First-principles data

## 4H-CdI2 (space group P63mc), sheet, 1 layer
DFT (LDA) results
computed smallest direct gap: 2.581 eV
experiment: CdI2 (P63mc): smallest direct gap 3.8 eV (at an unstated temperature, by optical reflectivity, on a single crystal)

## In3PAs2 (space group Imm2), (100) surface, 8.5 Å film
DFT-PBEsol results
computed smallest direct gap: 0.988 eV
experiment: bulk In3PAs2 (alloy, F-43m): band gap 0.7 eV (0 K, transmission edge and photoluminescence)

## monoclinic ZrO2 (space group P21/c), (010) surface, 10.5 Å film
rev-vdW-DF2 results
computed smallest direct gap: 1.766 eV
experiment: bulk ZrO2 (monoclinic, P21/c): smallest direct gap 5.3 eV (electron energy loss spectroscopy)

## HgZnBiBr (space group P3m1), (11-20) surface, 7.0 Å film
PBE+D3(BJ) results
computed smallest direct gap: 0.767 eV

## tetragonal silver gallium sulfide (110), thickness t = 6.1 Å
DFT-r2SCAN results
computed smallest direct gap: 2.361 eV
experiment: bulk AgGaS2 (I-42d): band gap 2.7 eV

## Cd₃Se₂Te (112̄0) (space group P3m1, No. 156), thickness t = 4.5 Å
DFT-PBE results
computed smallest direct gap: 1.889 eV

## SnZnTeSe (space group R3m)
DFT-HSE06 results
remark: doubtful: the step to a band edge, which was taken from another method's bands, may not hold here
computed smallest direct gap: 0.630 eV

## wolframite-type scandium niobate (001), thickness t = 7.6 Å
DFT-HSE06 results
computed smallest direct gap: 4.274 eV
experiment: bulk ScNbO4 (monoclinic wolframite-type, P2/c): band gap 4.8 eV (powder, UV-vis diffuse reflectance)

## K₅Cl₃Br₂ (100) (space group C2/m, No. 12), thickness t = 6.6 Å
HSE06@PBE results
computed smallest direct gap: 4.436 eV

## zinc germanium nitride (ZnGeN₂) (space group R3m, No. 160), (112̄0) surface plane, thickness t = 4.8 Å
DFT-HSE06 results
computed smallest direct gap: 1.696 eV
experiment: ZnGeN2 (Pna21): band gap 3.4 eV (vapor-liquid-solid grown, photoluminescence)

## diamond (carbon), (111) surface plane, hydrogen-terminated film, 10.3 Å thick
DFT (LDA) results
computed smallest direct gap: 2.819 eV
experiment: bulk C (Fd-3m): smallest direct gap 7.3 eV (ultraviolet reflectance with Kramers-Kronig analysis)

## diindium pentatelluride (In₂Te₅) (space group Cmc2₁, No. 36)
DFT-PBEsol results
computed smallest direct gap: 0.764 eV

## ZnBi2Se4 (space group R-3m), sheet, 2 layers
PBEsol+D3 results
computed smallest direct gap: 0.528 eV

## H2CdO2 (space group P-3m1), sheet, 1 layer
HSE06@PBE results
computed smallest direct gap: 3.885 eV

## Ga₂TeSe (space group P6₃mc, No. 186), free-standing 2D crystal, 4 layers thick
revTPSS results
computed smallest direct gap: 0.536 eV
experiment: GaTe0.5Se0.5 (alloy, monoclinic, C2/m): band gap 1.8 eV (nanostructure, photoluminescence)

## MgSnCTe, (11-20) film, about 8 Å thick (on the ordered crystal's own axes), with S for the outermost Te
DFT-PBE results
remark: doubtful: the gap is so narrow that the bands may be crossed or inverted
computed smallest direct gap: 0.059 eV

## Na2PtH6 (space group Fm-3m)
PBE0@PBE results
computed smallest direct gap: 6.114 eV

## antimony trisulfide (Sb₂S₃) (space group R3̄m, No. 166), free-standing 2D crystal, layer number N = 1
r2SCAN+D4 results
computed smallest direct gap: 1.169 eV
experiment: bulk Sb2S3 (Pnma): smallest direct gap 1.72 eV (single crystal, optical absorption)

## In2TeSe (space group Cm), sheet, 1 layer
PBE+D3(BJ) results
computed smallest direct gap: 1.517 eV

## GaInNAs, thin (112̄0)-oriented layer, thickness: approx. 7 Å, indexing: ordered cell, substitution: Sb for outermost As
DFT-PBEsol results
computed smallest direct gap: 0.432 eV

## Ga3AlP3As (space group Cm), (010) surface, 7.9 Å film
DFT (LDA) results
computed smallest direct gap: 1.554 eV

## r-boron nitride (space group R3m, No. 160), free-standing 2D crystal, 4 layers thick
PBE0@PBE results
computed smallest direct gap: 6.379 eV
experiment: BN (hexagonal (h-BN), P63/mmc): smallest direct gap 6.45 eV (film, doped, 300 K, photocurrent excitation spectroscopy)

## ZrHfS₄ (space group P2/m, No. 10)
SCAN results
computed smallest direct gap: 1.190 eV

## Sb₄S₃SeTe₂ (space group Pm, No. 6), free-standing 2D crystal, 2 layers thick
PBE+D3(BJ) results
computed smallest direct gap: 0.457 eV

## rutile germanium dioxide (110), thickness t = 9.4 Å
PBEsol+D3(BJ) results
computed smallest direct gap: 1.237 eV
experiment: bulk GeO2 (rutile, P42/mnm): band gap 4.68 eV (10 K, optical absorption)

## B4 magnesium oxide (101̄0), thickness t = 5.7 Å
HSE06@PBE results
computed smallest direct gap: 4.614 eV
experiment: bulk MgO (Fm-3m): band gap 7.8 eV (direct)

## ferruccite (NaBF4) (space group Cmcm), (001) surface, 3.4 Å film
HSE06@PBE results
computed smallest direct gap: 9.919 eV

## anti-CdCl2-type cesium oxide (112̄0), thickness t = 4.1 Å
optB88-vdW results
computed smallest direct gap: 0.746 eV
experiment: bulk Cs2O (R-3m): smallest direct gap 2.2 eV (powder, 4.2 K, optical absorption)

## CdZnSe2 (space group R3m), (11-20) surface, 6.2 Å film
DFT-r2SCAN results
computed smallest direct gap: 2.090 eV
experiment: bulk CdZnSe2 (alloy, F-43m): band gap 2.1 eV (experimental value quoted from Adachi's 2009 compilation)

## Bi₂Ba₂O₂Se₃ (space group C2/m, No. 12)
DFT-PBE results
computed smallest direct gap: 1.460 eV

## Si₃Ge₂Sn (112̄0) (space group P3m1, No. 156), hydrogen-terminated film, 4.1 Å thick
DFT-PBE results
computed smallest direct gap: 2.037 eV

## anatase (titanium dioxide), (110) surface plane, thickness t = 6.7 Å
DFT-HSE06 results
computed smallest direct gap: 3.692 eV
experiment: bulk TiO2 (anatase, I41/amd): smallest direct gap 3.98 eV (experiment quoted from earlier work)